scandium(III) chloride (space group Pmmn) | r²SCAN+D3(BJ) | onset of the high-absorption region (α ≥ 10/μm) 3.807 eV | 589 nm reflectivity 11.44 % | real refractive index (589 nm) 2.022 | extinction coefficient at 589 nm 0.000 | real refractive index (193 nm) 2.056 | extinction coefficient at 193 nm 1.524
β-cesium lead tribromide, -1.2% biaxial strain in the (001) plane | BEEF-vdW | hole effective mass (harmonic mean over directions) 0.255 m_0; vs measured: unstrained CsPbBr3 (Pnma): hole mass 0.26 m_e (angle-resolved photoelectron spectroscopy)
KGeO2H (space group Cmcm) | PBEsol | formation enthalpy -0.95 eV atom⁻¹
Ba2DyBiO6 (space group Fm-3m) | r2SCAN | net spin moment 0.50 μ_B/atom